Compound; Space group; measured; Theory; Remark; Volume per atom [A^3/atom]
InAu3; Pmmn, #59; volume = 17.98 Å³/atom (diffraction); SevenNet-0 (machine-learned potential); doubtful: it relaxed to a cell whose proportions differ from the given one's by over 8%; 19